Computed values

## orthorhombic tridymite (SiO₂) (space group #20), under uniaxial strain of +4.5% in the [010] direction, other dimensions fixed
DFT (PBEsol) results
effective mass of electrons: 0.56 m_e
experimental value: SiO2 (amorphous): electron mass 0.5 m_e (film, tunnelling effective mass, thermally grown thin oxide, Fowler-Nordheim tunnelling)

## Zr2HfNb2N5 (space group R3m)
DFT (PBEsol) results
atomic volume: 11.2 Å^3/atom

## L12 YPt₃ (space group #221)
MACE-MPA-0 (machine-learned potential) results
lowest zone-centre optic mode frequency (negative when imaginary): 93.60 cm⁻¹

## Li2NbOsO6 (space group R3), +1.2% biaxial strain in the (0001) plane
DFT (LDA) results
lattice parameter along the a axis: 5.127 Å
c-axis length: 13.35 Å
mass density: 6.441 g/cm^3
mean nearest-neighbour distance: 1.942 Å
shortest Li–neighbor distance in the first coordination shell: 2.020 Å
first-shell Li bond distance (max.): 2.038 Å

## Mn-Fe-Sn compound Mn₅FeSn₂ (space group #38), ε_biax = +1.2% in the (010) plane
DFT (LDA) results
near-Fermi-level density of states (DOS, window half-width ≈ 0.2 eV): 1.173 states/eV per atom
spin polarization around the Fermi energy: 0.60 %
max. atomic spin moment ms: 2.310 μ_B

## barium lithium selenide (BaLi₂Se₂) (space group #139)
PET-OMat-S (machine-learned potential) results
atomic volume: 23.5 Å^3/atom

## ZrSn₂SiO₈ (space group #35)
MACE-MPA-0 (machine-learned potential) results
Hill shear modulus: 102.4 GPa
Young's modulus (Voigt–Reuss–Hill average): 261.3 GPa
Poisson's ratio νH in the Hill approximation: 0.276
speed of sound (longitudinal, polycrystalline): 7.536 km/s
transverse sound velocity vt of the polycrystalline aggregate: 4.189 km/s
elastic-constant Debye temperature TD: 615.4 K

## Bi₅Sb₃Se₁₂ (space group #6)
PBE+D3(BJ) results
atomic volume: 27.0 Å^3/atom

## chromium manganese zinc carbide (Cr₃Mn₃Zn₂C₂) (space group #99)
r²SCAN+rVV10 results
net magnetic moment μ: 1.72 μ_B/atom

## ordered Sc₀.₅Al₀.₅N (space group #166), +3% axial strain in the [112̄0] direction
DFT (PBEsol) results
reciprocal of the direction-averaged inverse hole effective mass: 0.477 m_e
strain energy per atom: 10.24 meV per atom
uniaxial stress (+ tensile, − compressive): 10.94 GPa

## Pd-Ni-Cd compound Pd₂NiCd (space group #25), with the lattice vectors of Pd₂NiZn
DFT (PBE) results
net magnetic moment μ: 0.05 μ_B/atom

## GeSc₂TiO₆ (space group #146), ε_biax = -1% in the (0001) plane
DFT (PBEsol) results
remark: doubtful
reciprocal of the direction-averaged inverse hole effective mass: 4.158 m_e

## NiIn2S4 (space group Fd-3m)
DFT (PBE) results
net magnetic moment μ: 0.22 μ_B/atom

## Co-Cu compound CoCu₅ (space group #123)
DFT (PBEsol) results
mass density: 9.362 g/cm^3
mean nearest-neighbour distance: 2.482 Å
lattice parameter along the a axis: 2.482 Å
c-axis length: 10.84 Å
⟨dNN⟩ (Co site, 12-fold coordination): 2.499 Å

## Sr₂NCl (space group #166), ε_biax = -1% in the (0001) plane
DFT (PBEsol) results
lattice strain perpendicular to the (0001) planes: 0.643 %

## Fe-Pt-Ni compound FePtNi (space group #107), with the lattice vectors of FeCoNi
DFT (PBE) results
mean nearest-neighbour distance: 2.388 Å
⟨dNN⟩ (Pt site, 14-fold coordination): 2.643 Å

## Al₂B₃N₃P₂ (space group #8)
DFT (r2SCAN) results
effective mass of electrons: 0.45 m_e

## rock salt GeSe
PET-MAD-S 1.6 (machine-learned potential) results
atomic volume: 22.4 Å^3/atom
experimental value: GeSe (Pnma): volume 22.57 Å³/atom (diffraction)

## Li3Cd (space group Fm-3m)
revPBE+D3(BJ) results
C44: 24.29 GPa
Poisson's ratio νH in the Hill approximation: 0.326

## hafnium zirconium titanium oxide (Hf₂ZrTiO₈) (space group #121), +2% axial strain in the [110] direction
DFT (PBEsol) results
remark: doubtful: the result may have an error that comes from the set-up or the analysis
effective mass of electrons: 2.76 m_e

## strontium gadolinium tungsten oxide (Sr₆Gd₂W₃O₁₈) (space group #166)
PBE+U results
formation energy per atom: -3.04 eV per atom

## Ru-Cu-Al compound Ru₃Cu₄Al₃ (space group #6), P = 2.5 GPa
DFT (LDA) results
atomic volume: 12.3 Å^3/atom

## Mn-Fe-Pt-Ni compound MnFe₂Pt₄Ni₅ (space group #25), +3% axial strain in the [100] direction
PET-OMat-S (machine-learned potential) results
atomic volume: 13.0 Å^3/atom

## HfSeTe, isolated sheet
DFT (r2SCAN) results
calculated minimum direct band gap: 1.019 eV